Q: What does optB88-vdW give for monoclinic WGaP (No. 5) ((001) in-plane biaxial strain of +4.5%)?
A: The average DOS within approximately ±0.2 eV of the Fermi level is 0.341 states/eV per atom.

Q: What does rMS-RPBEl give for tetragonal Ti₂Cu₂WRu₃ (No. 99)?
A: The average DOS within approximately ±0.2 eV of the Fermi level is 0.649 states/eV per atom.

Q: What does DFT-PBEsol give for tetragonal ZnZr₄In₅ (No. 123)?
A: The average DOS within approximately ±0.2 eV of the Fermi level is 0.590 states/eV per atom.

Q: What does DFT-r2SCAN give for tetragonal IrPt₄Ni₃ (No. 139)?
A: The average DOS within approximately ±0.2 eV of the Fermi level is 1.085 states/eV per atom, the degree of spin polarisation around E_F is -46.45 %, the shear modulus (VRH average) is 109.0 GPa, the Young's modulus E in the Hill approximation is 286.0 GPa, the second-order elastic constant C11 is 361.8 GPa and the second-order elastic constant C12 is 209.4 GPa.

In the lab, CoNi (alloy, Fm-3m) shows an ordered moment of 1.8 μB (for Co, neutron diffuse scattering).
Q: What does r2SCAN+SOC give for L10 CoNi (input structure: Cmmm, No. 65)?
A: The average DOS within approximately ±0.2 eV of the Fermi level is 0.719 states/eV per atom, the largest single-site spin moment (m_max) is 1.914 Bohr magnetons and the largest absolute orbital contribution to an atom's magnetic moment is 0.073 Bohr magnetons.

Task: estimate the TASK result for tetragonal CuGaSb (No. 107).
Answer: average DOS within approximately ±0.2 eV of the Fermi level 0.353 states/eV per atom and average band velocity magnitude at E_F 10.08 10⁵ m/s

Q: What does vdW-DF3-opt1 give for rhombohedral La₂Rh₃Cd (No. 166)?
A: The average DOS within approximately ±0.2 eV of the Fermi level is 0.618 states/eV per atom.

Q: What does TPSS give for tetragonal W₂MoGa₂ (No. 127)?
A: The average DOS within approximately ±0.2 eV of the Fermi level is 0.677 states/eV per atom.

Q: What does DFT-HSE06 give for orthorhombic Nb₄Cu₃Rh (No. 47) (using the Nb₄Ir₃Rh cell parameters)?
A: The average DOS within approximately ±0.2 eV of the Fermi level is 0.750 states/eV per atom.

Task: estimate the DFT-r2SCAN result for tetragonal Sc₂TiNbGe₂ (No. 115).
Answer: average DOS within approximately ±0.2 eV of the Fermi level 0.724 states/eV per atom

Task: estimate the TM result for tetragonal CaAuCdGe₂ (No. 119).
Answer: average DOS within approximately ±0.2 eV of the Fermi level 0.208 states/eV per atom

Q: What does WC give for tetragonal Hf₄MoWPb₂ (No. 123) ((100) in-plane biaxial strain of +3%)?
A: The average DOS within approximately ±0.2 eV of the Fermi level is 0.526 states/eV per atom.